Calculated properties

crystal & space group & theory & volume [Å³ per atom] & lab value \\
\hline
monoclinic Bi₂Sb₂S₃TeSe₂ & Pm & PBE+D3(BJ) & 27 & - \\
Mn2GaSi & Pmn21 & GGA-PBE & 13 & - \\
altaite (PbTe) & - & r²SCAN & 35 & volume = 33.90 Å³/atom (diffraction) \\
zircon (ZrSiO₄) & - & r²SCAN & 11 & volume = 10.86 Å³/atom (diffraction) \\
Li2TaSbO6 & R-3 & GGA-PBEsol & 11 & - \\
cubic YN & Fm-3m & LDA & 14 & volume = 14.65 Å³/atom (diffraction) \\
orthorhombic HfGeO₄ & F222 & SevenNet-l3i5 (machine-learned potential) & 13 & HfGeO4 (I41/a): volume = 10.34 Å³/atom (diffraction) \\
orthorhombic VTiO₄ & Cmmm & PET-OMat-S (machine-learned potential) & 11 & - \\